Formula	Symmetry	Theory	Result	observed
rhombohedral YLuAsBi	R3m	PET-OMAD-S (machine-learned potential)	elastic stiffness constant C$_{44}$ 49.42 GPa; isotropic Poisson ratio (VRH) 0.299; polycrystalline P-wave velocity 3.374 km/s; speed of sound (shear waves, polycrystal) 1.805 km/s; elastic Debye temperature θ$_D$ 201.9 K	-
rhombohedral InAlO$_3$	R32	GGA-PBEsol	elastic stiffness constant C$_{44}$ 82.27 GPa; isotropic Poisson ratio (VRH) 0.306; polycrystalline P-wave velocity 7.331 km/s; speed of sound (shear waves, polycrystal) 3.876 km/s; elastic Debye temperature θ$_D$ 587.7 K	-
rhombohedral MgCdSnGeO$_6$	R3	SevenNet-0+D3(BJ) (machine-learned potential)	elastic stiffness constant C$_{44}$ 45.44 GPa; highest Γ-point phonon frequency of the simulation cell 644.7 cm^-1; alloy formation enthalpy from the R3 parent compounds MgCdSn$_2$O$_6$ and MgCdGe$_2$O$_6$ 11.61 meV per atom; isotropic Poisson ratio (VRH) 0.333; polycrystalline P-wave velocity 6.148 km/s; speed of sound (shear waves, polycrystal) 3.074 km/s	-
trigonal HfZr$_3$Al$_4$N$_8$	P$\bar{3}$m1	PET-OMat-S (machine-learned potential)	elastic stiffness constant C$_{44}$ 112.6 GPa; highest Γ-point phonon frequency of the simulation cell 675.0 cm^-1; alloy formation enthalpy from the P$\bar{3}$m1 parent compounds ZrAlN$_2$ and HfAlN$_2$ -1.417 meV per atom; isotropic Poisson ratio (VRH) 0.230; polycrystalline P-wave velocity 8.053 km/s; speed of sound (shear waves, polycrystal) 4.771 km/s	-
tetragonal Zn$_5$S$_2$Se$_2$Te	I$\bar{4}$m2	PET-OMat-S (machine-learned potential)	elastic stiffness constant C$_{44}$ 36.80 GPa; isotropic Poisson ratio (VRH) 0.291; polycrystalline P-wave velocity 4.413 km/s; speed of sound (shear waves, polycrystal) 2.397 km/s; elastic Debye temperature θ$_D$ 278.8 K	-
hexagonal ZrWC$_2$	P$\bar{6}$m2	PET-OMAD-S (machine-learned potential)	elastic stiffness constant C$_{44}$ 89.18 GPa; isotropic Poisson ratio (VRH) 0.284; polycrystalline P-wave velocity 6.328 km/s; speed of sound (shear waves, polycrystal) 3.477 km/s; elastic Debye temperature θ$_D$ 510.1 K	-
beta-Sn$_3$N$_4$	-	PET-OMat-S (machine-learned potential)	elastic stiffness constant C$_{44}$ 20.20 GPa; isotropic Poisson ratio (VRH) 0.376; empirical-model Hv 4.478 GPa; polycrystalline P-wave velocity 5.113 km/s; speed of sound (shear waves, polycrystal) 2.280 km/s; elastic Debye temperature θ$_D$ 297.1 K	Sn3N4 (Fd-3m): nanoindentation hardness 13 GPa (polycrystal, load 0.003 N, nanoindentation)
Ga2Al4AsPSb4	P3m1	PET-OMat-S+D3(BJ) (machine-learned potential)	elastic stiffness constant C$_{44}$ 27.47 GPa; highest Γ-point phonon frequency of the simulation cell 424.8 cm^-1; alloy formation enthalpy from the P3m1 parent compounds GaAl$_2$PSb$_2$ and GaAl$_2$AsSb$_2$ -0.570 meV per atom	-
tetragonal Ga$_4$AlP$_5$	I$\bar{4}$	PET-OMAD-S (machine-learned potential)	elastic stiffness constant C$_{44}$ 57.83 GPa; isotropic Poisson ratio (VRH) 0.264; empirical-model Hv 6.703 GPa; polycrystalline P-wave velocity 6.042 km/s; speed of sound (shear waves, polycrystal) 3.422 km/s; elastic Debye temperature θ$_D$ 416.1 K	-
rhombohedral Mn$_2$Fe$_3$Co$_3$	R$\bar{3}$m	PET-OMat-S (machine-learned potential)	elastic stiffness constant C$_{44}$ 76.94 GPa; highest Γ-point phonon frequency of the simulation cell 308.3 cm^-1; alloy formation enthalpy from the R$\bar{3}$m parent compounds MnFe$_3$ and MnCo$_3$ -42.84 meV per atom; isotropic Poisson ratio (VRH) 0.275; polycrystalline P-wave velocity 5.778 km/s; speed of sound (shear waves, polycrystal) 3.220 km/s	-
trigonal InGa$_4$AlN$_6$	P3m1	PET-OMat-S (machine-learned potential)	elastic stiffness constant C$_{44}$ 84.47 GPa; isotropic Poisson ratio (VRH) 0.245; empirical-model Hv 14.97 GPa	-
corundum-type In$_2$S$_3$	-	MACE-MPA-0 (machine-learned potential)	elastic stiffness constant C$_{44}$ 17.75 GPa; isotropic Poisson ratio (VRH) 0.368; polycrystalline P-wave velocity 4.731 km/s; speed of sound (shear waves, polycrystal) 2.164 km/s; elastic Debye temperature θ$_D$ 256.8 K	-